When Fe17Y2C3 (space group R-3m) is calculated with PBEsol, the magnetic moment per atom is 1.42 Bohr magnetons per atom.
We ran PBE on MnCdTe2 (space group P4/mmm) (constrained to the CdZnTe2 lattice) and found that its magnetic moment per atom is 1.21 Bohr magnetons per atom.
When Ni2PtCoRu4 (space group P4/mmm) is calculated with r2SCAN, the magnetic moment per atom is 0.61 Bohr magnetons per atom.
We ran PBEsol on Co2RhAl (space group R-3m) (constrained to the IrRhCo2 lattice) (remark: doubtful) and found that its magnetic moment per atom is 0.70 Bohr magnetons per atom.
We ran PBEsol on stannite copper manganese tin sulfide (space group I-42m) (+1.5% equibiaxial strain in (001)) and found that its magnetic moment per atom is 0.60 Bohr magnetons per atom. Experimentally, unstrained Cu2MnSnS4 (I-42m) has a saturation moment per atom of 0.5875 μB (in a saturating field, 1.4 K, vibrating-sample magnetometry).
When NiCoF4 (space group Cmmm) (+3.6% equibiaxial strain in (001)) is calculated with mBJ, the magnetic moment per atom is 0.17 Bohr magnetons per atom.
When GaNiCd2O5 (space group Ima2) is calculated with PBE+U, the magnetic moment per atom is 0.11 Bohr magnetons per atom.
We ran PBE on MnRuZn3Sn2 (space group Pnma) and found that its magnetic moment per atom is 0.37 Bohr magnetons per atom.
When spinel iron thiochromite (at 2.5 GPa) is calculated with LAK, the magnetic moment per atom is 0.29 Bohr magnetons per atom. When FeCr2S4 (normal spinel, Fd-3m) at ambient pressure is measured, the saturation moment per atom is 0.2686 μB (single crystal, 4.2 K, SQUID magnetometry).
When MnS (space group P63/mmc) (at 9 GPa) is calculated with r²SCAN+rVV10, the magnetic moment per atom is 0.00 Bohr magnetons per atom.
We ran r2SCAN on CsKMnF4 (space group I4mm) and found that its magnetic moment per atom is 0.71 Bohr magnetons per atom.
When Ni2Mn3Si (space group Fd-3m) (+1.5% equibiaxial strain in (001)) is calculated with r²SCAN+rVV10, the magnetic moment per atom is 1.95 Bohr magnetons per atom.
We ran LDA on FeNbO4 (space group Cmmm) (spins ferromagnetic) and found that its magnetic moment per atom is 0.77 Bohr magnetons per atom.
When Fe2PtNi (space group Pmmm) (+3% biaxial strain in the (001) plane, other dimensions held) is calculated with PBEsol, the magnetic moment per atom is 1.64 Bohr magnetons per atom.
When PdFe (space group P-3m1) is calculated with PBEsol, the magnetic moment per atom is 1.57 Bohr magnetons per atom. Experiment gives PdFe (disordered fcc, Fm-3m) a saturation moment per atom of 1.5 μB (298 K, atomically disordered).
We ran r2SCAN on InAu2Tm (space group Fm-3m) (constrained to the TmCu2In lattice) and found that its magnetic moment per atom is 0.41 Bohr magnetons per atom.